{"compound": "In2Ga6Se5S3", "space_group": "P3m1", "system": "uniaxially strained by +0.8% along [11-20]", "method": "PBEsol+D3(BJ)", "calculated min. direct gap [eV]": 0.610}
{"compound": "zinc-blende gallium nitride", "observed": "GaN (P63mc): volume 11.52 Å³/atom (diffraction)", "method": "DFT (r2SCAN)", "volume [Å³/atom]": 11.4}
{"compound": "hafnium oxide", "space_group": "C2/m", "observed": "HfO2 (monoclinic, P21/c): formation enthalpy -1113 kJ/mol (298 K)", "method": "DFT (r2SCAN)", "E_form [eV atom⁻¹]": -3.85}
{"compound": "La2TiRuO6", "space_group": "P4/mmm", "method": "r2SCAN+rVV10", "D(E) averaged from about 0.2 eV below to about 0.2 eV above EF [states/eV per atom]": 0.222}
{"compound": "α-magnesium orthosilicate", "system": "at 2.5 GPa", "method": "DFT-PBE", "hole conductivity effective mass (directional harmonic mean) [m_e]": 2.167}
{"compound": "AlB3N2As2", "space_group": "Pmm2", "method": "DFT (LDA)", "remark": "doubtful: it includes the strain energy of another functional's geometry", "E_form [eV atom⁻¹]": -0.06}
{"compound": "Ba2RuSnO6", "space_group": "Fm-3m", "system": "at 6 GPa", "method": "DFT (r2SCAN)", "net magnetization [μB/atom]": 0.20}
{"compound": "NbNF", "space_group": "Cmmm", "method": "DFT-PBEsol", "remark": "without LO-TO splitting", "highest optical phonon frequency at Γ [cm^-1]": 830}